With PBEsol, we obtain for ordered Ta0.5Nb0.5W5 in P-1 an average DOS within approximately ±0.4 eV of the Fermi level of 0.405 states/eV per atom, a GH of 141.4 GPa, a Hill-averaged Young's modulus of 366.7 GPa, a highest Γ-point phonon frequency of the simulation cell of 253.4 cm^-1, a formation energy referenced to the C2/m phases of TaW5 and NbW5 of 0.100 meV per atom and a Voigt-Reuss-Hill Poisson ratio ν_VRH of 0.297.

With HISS, we obtain for TaVNi6 in Cmmm (+2% uniaxial strain along [100]) an average DOS within approximately ±0.2 eV of the Fermi level of 0.293 states/eV per atom, an E_strain of 4.072 meV per atom and a uniaxial stress (tension positive) of 6.007 GPa.

Calculations on KAgZnSeS in P-1 with r2SCAN yield a min. optical phonon freq. at Γ (imag. as negative) of 25.44 cm^-1, a direction-averaged optical dielectric constant of 4.787 and a static refractive index n(0) averaged over directions of 2.188.

With r2SCAN, we obtain for TlAlMo2O8 in P-3m1 (remark: without LO-TO splitting) a highest phonon wavenumber at q = 0 (without LO–TO splitting) of 1014 cm^-1.

Calculations on W2Cr3Si in Amm2 with r2SCAN yield an E_form of 0.10 eV per atom.

With r²SCAN+rVV10, we obtain for PdNiGe in P4/nmm (+0.5% uniaxial strain along [001]) a volume of 13.4 Å^3/atom.

With r²SCAN+D4, we obtain for Ba2H3Br in P-3m1 a min. optical phonon freq. at Γ (imag. as negative) of 71.09 cm^-1, a direction-averaged optical dielectric constant of 3.959, a static refractive index n(0) averaged over directions of 1.990 and an optical anisotropy Δn (ne − no) of -0.094.

With LDA, we obtain for Ga4AsBi3 in I-42m (remark: without LO-TO splitting) a highest phonon wavenumber at q = 0 (without LO–TO splitting) of 237 cm^-1.

With PBEsol, we obtain for Be2PbZnTe4 in P3m1 (remark: doubtful: the gap is so narrow that the bands may be inverted) a hole effective mass mh* harmonically averaged over directions of 0.397 m0.

Calculations on Ba2MnZn2As2O2 in I4/mmm (-1% biaxial strain in the (001) plane) with PBEsol+SOC yield a net spin moment of 0.52 μB per atom.

Calculations on B2NP in P3m1 (+3% biaxial strain in the (10-10) plane, other dimensions held) with N12 (remark: without LO-TO splitting) yield a highest phonon wavenumber at q = 0 (without LO–TO splitting) of 895 cm^-1.

With WC, we obtain for Nb2Mn in I4/mcm an average DOS within approximately ±0.4 eV of the Fermi level of 1.337 states/eV per atom, a spin polarization near EF of 0.59 % and a maximum local spin moment of 0.953 μ_B.

Calculations on Cu2ZnSiSTe3 in Cm with rMS-RPBEl yield a me* of 0.23 m0.

With HSE06+BSE, we obtain for Sr3V2O8 in R-3m a binding energy of the lowest Q = 0 exciton of 1.926 eV, an excitation energy of the lowest-lying bright excitonic state of 3.600 eV and an index of refraction n at a wavelength of 589 nm accounting for electron-hole attraction of 2.023.

With N12, we obtain for V2In in I4/mmm (-3% biaxial strain in the (001) plane, other dimensions held) (remark: without LO-TO splitting) a highest phonon wavenumber at q = 0 (without LO–TO splitting) of 311 cm^-1.

With LDA, we obtain for Tl2SeI4 in I4/mmm a me* of 0.33 m0.

Calculations on SnSi7C8 in F-43m with GFN1-xTB (tight binding) yield a Voigt-Reuss-Hill Poisson ratio ν_VRH of 0.236, a HV (empirical estimate) of 19.14 GPa, a polycrystalline longitudinal sound velocity of 9.924 km s⁻¹, an isotropic aggregate VS of 5.835 km s⁻¹ and a Debye temperature from elastic constants of 853.8 K.

Calculations on TiCd2 in P4/nmm with PBEsol yield a GH of 26.60 GPa, a Hill-averaged Young's modulus of 72.08 GPa, a single-crystal elastic constant C11 of 167.9 GPa, a single-crystal elastic constant C12 of 31.20 GPa, a single-crystal elastic constant C13 of 56.97 GPa and a single-crystal elastic constant C33 of 121.8 GPa.

With HISS, we obtain for YZrIn2 in Fm-3m (remark: doubtful: the cell is unstable against strain in DFT) a single-crystal elastic constant C11 of 49.16 GPa, a single-crystal elastic constant C12 of 94.33 GPa and a single-crystal elastic constant C44 of 30.11 GPa.

Calculations on ordered Hg0.5Zn0.5Se in Pmc21 with SCAN0 yield a theoretical min. direct gap of 1.774 eV.

Calculations on BaVBiO6 in P312 with GW (G₀W₀@r²SCAN) yield a theoretical min. direct gap of 2.322 eV.

With HSE06, we obtain for ordered Ga0.25Al0.75 in Cmmm a volume of 16.6 Å^3/atom.

With HSE06, we obtain for TaRhCoZn in I-4m2 (at 10 GPa) (remark: without LO-TO splitting) a highest phonon wavenumber at q = 0 (without LO–TO splitting) of 253 cm^-1.

Calculations on GaAl2As2P in Cm with PET-OMat-S (machine-learned potential) yield a Debye temperature from elastic constants of 391.0 K.

Calculations on TiMoS3Se in Cm with r2SCAN yield an average DOS within approximately ±0.2 eV of the Fermi level of 0.544 states/eV per atom.

Calculations on ScZr3C in Pm-3m with SOGGA11 yield a volume of 20.2 Å^3/atom.

With MACE-MPA-0 (machine-learned potential), we obtain for KCuC2 in P4/mmm a GH of 17.58 GPa, a Hill-averaged Young's modulus of 45.93 GPa, a single-crystal elastic constant C11 of 41.80 GPa, a single-crystal elastic constant C12 of 21.40 GPa, a single-crystal elastic constant C13 of 1.94 GPa and a single-crystal elastic constant C33 of 314.6 GPa.

Calculations on CdI2-type SiS2 with r²SCAN+D3(BJ) yield a min. optical phonon freq. at Γ (imag. as negative) of 241.4 cm^-1, an average lattice thermal conductivity at room temperature of 25.42 W/mK, a phonon thermal conductivity κph in the plane normal to c at room temperature of 36.70 W/mK, a c-axis lattice thermal conductivity at room temperature of 2.848 W/mK and a directionally averaged lattice thermal conductivity at room temperature without isotope scattering of 25.78 W/mK.

With rVV10, we obtain for TaReS3Te in P3m1 an E_form of -0.61 eV per atom.

Calculations on GaAl2N3 in Cc with r2SCAN yield a cell length a of 5.403 Å, a unit-cell edge length b of 9.359 Å, a c-axis lattice parameter of 5.404 Å, a ρ of 4.273 g/cm3, a mean NN distance of 1.897 Å and a conventional-cell β of 109.5 deg.

With MACE-MPA-0 (machine-learned potential), we obtain for ScAgSSe in R-3m a single-crystal elastic constant C11 of 74.98 GPa, a single-crystal elastic constant C12 of 70.15 GPa, a single-crystal elastic constant C13 of 57.22 GPa, a single-crystal elastic constant C33 of 89.23 GPa and a single-crystal elastic constant C44 of 30.64 GPa.

With HSE06, we obtain for NbFeSb in F-43m (-2% biaxial strain in the (001) plane) a theoretical E_gap of 1.16 eV. Experiment gives unstrained NbFeSb (F-43m) a band gap of 0.41 eV (room-temperature FTIR reflectance).